NiFe [R-3m]; LAK; net moment: 1.76 μB/atom; vs experiment: Fe0.5Ni0.5 (alloy, Fm-3m): saturation moment per atom 1.56 μB (single crystal, 300 K, disordered, volume magnetization)
Ge2SSe [Pmn21], (010) in-plane biaxial strain of -0.8%; SCAN; theoretical band gap: 0.71 eV; vs experiment: unstrained Ge2SSe (alloy, Pnma): band gap 1.28 eV (optical absorption)
Ce2MnN2Cl2 [I4/mmm], +3% [001] uniaxial strain; MACE-MPA-0 (machine-learned potential); volume: 17.7 Å³/atom
Nb4IrCu3 [P4/mmm]; MACE-MPA-0 (machine-learned potential); shear modulus (Hill average): 49.00 GPa; Young's modulus (Hill average): 135.3 GPa; elastic constant C11: 253.1 GPa; elastic constant C12: 158.3 GPa; elastic constant C13: 157.6 GPa; elastic constant C33: 254.4 GPa
InGaSe2 [Cm]; LDA (remark: doubtful: it includes the strain energy of another functional's geometry); energy of formation: -0.49 eV/atom
Ta2VO6 [P-421m]; GGA-PBE; volume: 11.7 Å³/atom; vs experiment: Ta2VO6 (P42/mnm): volume 11.05 Å³/atom (diffraction)
Cr2Te3 [R-3]; LDA; lowest optical phonon at the zone centre (negative if imaginary): 44.87 cm⁻¹
Ag5CuGaSn [Pmm2], under uniaxial strain of +1.5% in the [100] direction, other dimensions fixed; revPBE+D3(BJ); density of states within about 0.2 eV of the Fermi level: 0.273 states/eV per atom; energy relative to the unstrained cell: 2.331 meV/atom; uniaxial stress, positive in tension: 2.438 GPa